First-principles data

DFT (PBE) run on InAl2P3 (space group P3m1, trigonal), -2.4% isotropic strain within the (0001) plane finished: volume = 22.1 Å³/atom
DFT (PBE) run on alpha-PbO2-type ZnF2 finished: volume = 12.0 Å³/atom [experimental value: ZnF2 (P42/mnm): volume 11.55 Å³/atom (diffraction)]
PBE+U run on ScVBi2O6 (space group C2/c) finished: volume = 13.5 Å³/atom
MACE-MPA-0 (machine-learned potential) run on ZnSiO3 (space group R32, rhombohedral), uniaxial strain ∥ [0001]: -1% finished: volume = 9.1 Å³/atom [experimental value: unstrained ZnSiO3 (C2/c): volume 11.05 Å³/atom (diffraction)]
DFT (PBE) run on NiCu7 (space group Cmmm, orthorhombic), 8 GPa finished: volume = 11.3 Å³/atom
DFT-LDA run on LiZnPS4 (space group I-4, tetragonal), -3% isotropic strain within the (001) plane finished: volume = 19.5 Å³/atom [experimental value: unstrained LiZnPS4 (I-4): volume 20.96 Å³/atom (diffraction)]
GFN1-xTB (tight binding) run on AlAs, -1% isotropic strain within the (111) plane finished: volume = 21.4 Å³/atom [experimental value: unstrained AlAs (F-43m): volume 22.67 Å³/atom (diffraction)]
PET-OMat-S (machine-learned potential) run on Mg3In2N4 (space group C2/c, monoclinic) finished: volume = 13.9 Å³/atom
DFT (PBEsol) run on PtCu6 (space group R-3m) finished: volume = 12.1 Å³/atom
DFT (PBE) run on SnZnO2 (space group R3m, rhombohedral) finished: volume = 16.3 Å³/atom
r2SCAN meta-GGA run on fluorite-type GeO2 finished: volume = 9.0 Å³/atom [experimental value: GeO2 (P42/mnm): volume 9.26 Å³/atom (diffraction)]
rigid-ion Morse (force field) run on SrZrO3 (space group Pnma), -1% uniaxial strain along [010] finished: volume = 13.9 Å³/atom [experimental value: unstrained SrZrO3 (Pnma): volume 13.79 Å³/atom (diffraction)]